DFT results

Nb3P (I-42m) was studied in PET-OMat-S (machine-learned potential), where its C44 equals 65.77 GPa.

ordered Zn0.5Hg0.5I2 (P-4m2, No. 115) was studied in PET-OMat-S+D3(BJ) (machine-learned potential), where its C44 equals 8.31 GPa.

Within PBE, W is found to have a C44 of 142.9 GPa, a Poisson's ratio ν_H in the Hill approximation of 0.292, a longitudinal sound speed in the polycrystalline material of 5.155 km/s, a speed of sound (shear waves, polycrystal) of 2.795 km/s and a Θ_D (elastic) of 367.3 K. In the lab, it shows a C44 of 153 GPa (single crystal), a Poisson's ratio of 0.28 (polycrystal, 295 K), a longitudinal speed of sound of 5410 m/s (polycrystal, drawn), a transverse speed of sound of 2870 m/s (bcc) and a Debye temperature of 400 K (compiled low-temperature limit).

Within rigid-ion Morse (force field), ZnSiO3 (R32, No. 155) is found to have a C44 of 44.01 GPa, a Poisson's ratio ν_H in the Hill approximation of 0.349, a longitudinal sound speed in the polycrystalline material of 7.778 km/s, a speed of sound (shear waves, polycrystal) of 3.741 km/s and a Θ_D (elastic) of 603.1 K.

Within PBEsol, bct Sn (I4/mmm, No. 139) is found to have a C44 of 23.92 GPa.

GaInAsSb (P3m1, No. 156) was studied in LDA, where its C44 equals 23.12 GPa.

Within MACE-MPA-0 (machine-learned potential), Y2ScAlN4 (R-3m, No. 166) is found to have a C44 of 110.6 GPa.

ordered Hf0.5Zr0.5Ga3 (I4mm, No. 107) was studied in PET-OMat-S (machine-learned potential), where its C44 equals 46.78 GPa.

Within EAM (force field), Au2Ag3Pd3 (P4mm, No. 99) is found to have a C44 of 54.34 GPa.

Sr2TiNbO6 (P4/mmm) was studied in SevenNet-0 (machine-learned potential), where its C44 equals 67.23 GPa.

Within PBE+D3(BJ), Ag2CuBr3 (P-3m1) (remark: doubtful: the cell is unstable against strain in DFT) is found to have a C44 of 17.17 GPa, a Poisson's ratio ν_H in the Hill approximation of 0.430, a longitudinal sound speed in the polycrystalline material of 3.031 km/s, a speed of sound (shear waves, polycrystal) of 1.060 km/s and a Θ_D (elastic) of 128.0 K.

Within PET-OMat-S (machine-learned potential), In2AuSb3 (P-3m1) is found to have a C44 of 22.50 GPa, a Poisson's ratio ν_H in the Hill approximation of 0.391, a longitudinal sound speed in the polycrystalline material of 2.739 km/s, a speed of sound (shear waves, polycrystal) of 1.159 km/s and a Θ_D (elastic) of 129.4 K.

PbGeTi2O6 (P4/mmm) was studied in MACE-MPA-0 (machine-learned potential), where its C44 equals 70.30 GPa.

Within MACE-MPA-0 (machine-learned potential), MgGeCSe (R3m, No. 160) is found to have a C44 of 2.57 GPa and a Poisson's ratio ν_H in the Hill approximation of 0.390.

wurtzite GaP (P6_3mc, No. 186) was studied in MACE-MPA-0 (machine-learned potential), where its C44 equals 35.96 GPa, its Poisson's ratio ν_H in the Hill approximation equals 0.279, its Vickers hardness (empirical model) equals 6.362 GPa, its longitudinal sound speed in the polycrystalline material equals 5.870 km/s, its speed of sound (shear waves, polycrystal) equals 3.252 km/s and its Θ_D (elastic) equals 391.0 K. In experiments on GaP (F-43m), the Poisson's ratio is 0.31 (single crystal), the Knoop hardness is 9.45 GPa (25 g load, varies by ±1550 MPa with indenter orientation), the longitudinal speed of sound is 6.32 km/s (298 K) and the transverse speed of sound is 3.75 km/s. In experiments on GaP (zincblende, F-43m), the Debye temperature is 450 K (0 K).

Ga5NAs4 (R3m, No. 160) was studied in PET-OMat-S (machine-learned potential), where its C44 equals 33.34 GPa, its Poisson's ratio ν_H in the Hill approximation equals 0.293, its Vickers hardness (empirical model) equals 4.757 GPa, its longitudinal sound speed in the polycrystalline material equals 4.569 km/s, its speed of sound (shear waves, polycrystal) equals 2.471 km/s and its Θ_D (elastic) equals 296.1 K.